{"compound": "La2BeTiO6", "space_group": "R-3", "method": "DFT-r2SCAN", "theoretical minimum direct band gap [eV]": 3.54}
{"compound": "B-V2O5", "space_group": "C2/c, no. 15", "method": "DFT-HSE06", "theoretical minimum direct band gap [eV]": 2.81, "expt.": "V2O5 (Pmmn): smallest direct gap = 2.3 eV (powder, diffuse reflectance)"}
{"compound": "MgGeS3", "space_group": "Cc", "method": "DFT-HSE06", "theoretical minimum direct band gap [eV]": 3.37}
{"compound": "matlockite-type YOCl", "method": "DFT-r2SCAN", "theoretical minimum direct band gap [eV]": 5.61}
{"compound": "B4CO4", "space_group": "I-4", "method": "DFT-HSE06", "theoretical minimum direct band gap [eV]": 7.35}
{"compound": "Ga3AlAs4", "space_group": "P63mc, no. 186", "method": "DFT-HSE06", "theoretical minimum direct band gap [eV]": 1.68, "expt.": "Ga0.75Al0.25As (alloy, F-43m): band gap = 1.81 eV (film, 300 K, direct, reflectivity)"}
{"compound": "BaSrCdF6", "space_group": "P3m1, no. 156", "method": "DFT-r2SCAN", "theoretical minimum direct band gap [eV]": 5.51}
{"compound": "La3Fe2H15", "space_group": "R3m, no. 160", "method": "DFT-HSE06", "theoretical minimum direct band gap [eV]": 2.80}
{"compound": "RbBeVO4", "space_group": "F-43m, no. 216", "method": "PBE0", "theoretical minimum direct band gap [eV]": 6.04, "density [g/cm^3]": 3.12}
{"compound": "RbLuBeF6", "space_group": "P21/m, no. 11", "method": "DFT-r2SCAN", "theoretical minimum direct band gap [eV]": 7.93}
{"compound": "YCl3", "space_group": "C2/m, no. 12", "method": "DFT-HSE06", "theoretical minimum direct band gap [eV]": 6.13}
{"compound": "Si3As2I3", "space_group": "P-3", "method": "HSE06+D3", "theoretical minimum direct band gap [eV]": 2.30, "density [g/cm^3]": 4.01, "energy relative to the most stable decomposition products [meV/atom]": 26}